rock-salt LaSb (Fm-3m)
functional: LAK
volume: 37.1 Å³/atom
expt.: volume 33.93 Å³/atom (diffraction)

Ta4AlC3 (P63/mmc)
functional: r2SCAN0
formation energy: -0.74 eV/atom

NbSe3 (P21/m)
functional: vdW-DF3-opt2
elastic constant C33: 101 GPa
elastic constant C44: 32.6 GPa
elastic constant C66: 19.3 GPa

LaSbS2Br2 (P21/c)
functional: optB88-vdW
volume: 28.4 Å³/atom
expt.: volume 28.48 Å³/atom (diffraction)